formula, space group, case, theory, result, experiment
SbF3, Cmcm, -, HSE06+D3, calculated minimum direct band gap 4.99 eV; mass density 4.96 g/cm3; energy above the convex hull of competing phases 112 meV per atom, "SbF3 (orthorhombic, Ama2): density = 4.379 g/cm³ (294 K)"
Ga2GeO5, C2/m, compare: mixture, GGA-PBEsol, PBEsol equilibrium volume 11.68 A^3/atom; energy of formation ΔE_f (GGA-PBEsol) -1.843 eV/atom, -
tetragonal LiAgF4, I4/mcm, -, HSE, calculated band-gap energy 3.13 eV, -
tetragonal CaInTe2, I4_1/amd, -, "r2SCAN+rVV10, from the optical spectrum", plasma frequency of the conduction electrons 3.88 eV, -
cubic Ba2ScVO6, Fm-3m, -, r²SCAN, mass density 5.95 g/cm3; energy above the convex hull of competing phases 83 meV per atom; E_coh 6.20 eV/atom, -
hexagonal YbZnSi, P6_3/mmc, -, r²SCAN, mass density 7.59 g/cm3; energy above the convex hull of competing phases -37 meV per atom; E_coh 3.31 eV/atom; DOS at E_F 0.53 per eV per atom, -
trigonal RbNa(BF4)2, P-3, -, HSE, calculated band-gap energy 10.20 eV, -
orthorhombic FeGeSe2, Pmn2_1, -, r²SCAN, DOS effective mass of electrons m_de 4.98 m_e; m*_e along the lightest axis 2.02 m_e; vertical energy gap from the conduction band edge to the next band up 0.52 eV; hole DOS mass 1.14 m_e; effective hole mass m_h* along the direction of smallest mass 0.17 m_e; energy separation to the next band at the valence band maximum 0.72 eV, -
orthorhombic SrIrB, Cmce, -, r²SCAN, "current spin polarization (I_maj − I_min)/(I_maj + I_min) 0.0 %; minimum directional plasma frequency 1.28 eV; ħω_p (largest principal component) 2.90 eV; resistivity–mean free path product 37.4 10⁻¹⁶ Ω m²; resistivity–mean free path product along the most favorable axis 28.3 10⁻¹⁶ Ω m²; resistivity × electron MFP, worst axis 100.0 10⁻¹⁶ Ω m²", -
orthorhombic Lu2AgCuSe4, Pmn2_1, -, r2SCAN+D4, DOS effective mass of electrons m_de 1.63 m_e; smallest splitting between the lowest and next conduction bands near the conduction band minimum 0.00 eV; m*_e along the lightest axis 0.29 m_e; heaviest principal electron mass 2.44 m_e; vertical energy gap from the conduction band edge to the next band up 0.26 eV; hole DOS mass 1.11 m_e, -
hexagonal Mg2AuAl3, P6_3/mmc, -, r²SCAN, magnetic moment per atom 0.00 μB/atom, -
rhombohedral Sr2ZnGaS, R3m, -, r²SCAN, magnetic moment per atom 0.00 μB/atom, -
cubic Y2TcH6, Fm-3m, -, "phonons alone in r2SCAN, at 300 K", electron mean free path λ at room temperature (r2SCAN) 1.8 nm, -
orthorhombic CaNiSn, Pnma, -, r²SCAN, Fermi velocity 4.47 10⁵ m/s, -
K3S2, Immm, -, r2SCAN+rVV10, average volume per atom 33.2 A^3/atom, -
rhombohedral GaAlO3, R32, -, HSE, calculated band-gap energy 6.06 eV, "GaAlO3 (alloy, R-3c): band gap = 6.45 eV (film, XPS energy-loss onset)"